With r2SCAN meta-GGA, we obtain for V (vanadium) (Im3̄m, #229) (uniaxial strain ∥ [111]: +0.75%) a Fermi-surface average of v_F of 4.102 10⁵ m/s, a Drude plasma energy ħω_p averaged over directions of 8.210 eV, a ħω_p,ab of 8.191 eV, a free-carrier plasma energy in the c direction of 8.246 eV, a direction-averaged ρλ of 3.511 10⁻¹⁶ Ω m² and an in-plane ρ_0 × λ (⊥ c) of 3.531 10⁻¹⁶ Ω m². When unstrained V (Im-3m) is measured, the plasma energy is 5.2 eV, the plasma energy is 4.9 eV (295 K, Drude fit) and the plasma energy is 5.16 eV (Drude fit by eye to infrared optical constants).

With DFT-LDA, we obtain for PtCu₂Ag (I4̄m2, #119) (remark: doubtful) a Fermi-surface average of v_F of 7.911 10⁵ m/s.

Calculations on RuIr₃ (Pm3̄m, #221) with HSE06 hybrid DFT (remark: doubtful) yield a Fermi-surface average of v_F of 7.907 10⁵ m/s.

With WC, we obtain for PtCdAgZn (P4mm) (on the lattice of PtAuAgZn) (remark: doubtful) a Fermi-surface average of v_F of 8.301 10⁵ m/s.

With GGA-PBEsol, we obtain for B19 AuTi (biaxially strained by +1% in the (001) plane) a Fermi-surface average of v_F of 3.115 10⁵ m/s, an electron spin polarization in an energy window around E_F of 10.44 %, a maximum local spin moment of 0.464 μB, an E_strained − E_unstrained of 2.553 meV per atom and a mean in-plane stress (negative in compression) of 2.284 GPa. When unstrained AuTi (orthorhombic Pmma) is measured, the ordered moment is 0.15 μB (for Ti, neutron diffraction).

Calculations on vulcanite copper monotelluride (Pmmn, #59) (ε_biax = +4.5% in the (001) plane, all other strains zero) with HSE06+D3(BJ) yield a Fermi-surface average of v_F of 7.049 10⁵ m/s, an E_strained − E_unstrained of 31.75 meV per atom and a mean in-plane stress (negative in compression) of 4.918 GPa.

Calculations on ordered Mg₀.₅Cd₀.₅ (P4/mmm, #123) with GGA-PBEsol (remark: doubtful) yield a Fermi-surface average of v_F of 12.39 10⁵ m/s.

Calculations on Zr2RuZn (P4/mmm) with HSE06 hybrid DFT (remark: doubtful) yield a Fermi-surface average of v_F of 4.049 10⁵ m/s.

With HISS, we obtain for AuPtCa₂ (P4/mmm, #123) a Fermi-surface average of v_F of 8.741 10⁵ m/s.

Calculations on GaTa₃ (P4/mmm, #123) with r2SCAN meta-GGA (remark: doubtful) yield a Fermi-surface average of v_F of 4.261 10⁵ m/s.

Calculations on LaSr (P4/nmm, #129) with revTPSS (remark: doubtful) yield a Fermi-surface average of v_F of 1.780 10⁵ m/s.

Calculations on hcp cadmium (uniaxial strain ∥ [112̄0]: -2.25%) with rSCAN (remark: doubtful) yield a Fermi-surface average of v_F of 14.12 10⁵ m/s and an E_strained − E_unstrained of 3.234 meV per atom.

Calculations on InAg₂Ca (P4/mmm, #123) with GAM (remark: doubtful) yield a Fermi-surface average of v_F of 7.470 10⁵ m/s.

With BEEF-vdW, we obtain for AlNi₂Mo (P4/mmm, #123) (remark: doubtful) a Fermi-surface average of v_F of 3.346 10⁵ m/s.

With r2SCAN meta-GGA, we obtain for BaIrTe (P-6m2) (remark: doubtful) a Fermi-surface average of v_F of 3.867 10⁵ m/s.

With GGA-PBEsol, we obtain for Nd2PSb (P4/mmm) (remark: not the ground state) a Fermi-surface average of v_F of 0.481 10⁵ m/s, an electron spin polarization in an energy window around E_F of 93.28 % and a maximum local spin moment of 3.083 μB.

Calculations on hexagonal close-packed iridium with vdW-DF3-opt1 (remark: doubtful) yield a Fermi-surface average of v_F of 5.257 10⁵ m/s.

With r2SCAN meta-GGA, we obtain for SrGe₂Bi (P4/mmm, #123) (remark: doubtful) a Fermi-surface average of v_F of 5.678 10⁵ m/s.

Calculations on TaGe (Cmcm, #63) with GGA-PBEsol (remark: doubtful) yield a Fermi-surface average of v_F of 3.761 10⁵ m/s.

Calculations on AlGa (P-6m2) with vdW-DF3-opt1 (remark: doubtful) yield a Fermi-surface average of v_F of 14.52 10⁵ m/s.

Calculations on BiSbAs₂ (R3m, #160) (uniaxial strain ∥ [11̄00]: -0.5%) with r2SCAN+D3(BJ) (remark: doubtful) yield a Fermi-surface average of v_F of 4.974 10⁵ m/s.

With DFT-LDA, we obtain for Ni2AuAl (P4/mmm) a Fermi-surface average of v_F of 2.633 10⁵ m/s.

With r2SCAN meta-GGA, we obtain for hcp indium (remark: doubtful) a Fermi-surface average of v_F of 14.00 10⁵ m/s.

With r2SCAN meta-GGA, we obtain for Sr2AuCu (R3m) (remark: doubtful) a Fermi-surface average of v_F of 4.837 10⁵ m/s, a free-carrier plasma energy in the c direction of 3.882 eV and a ρλ along the c-axis of 20.93 10⁻¹⁶ Ω m².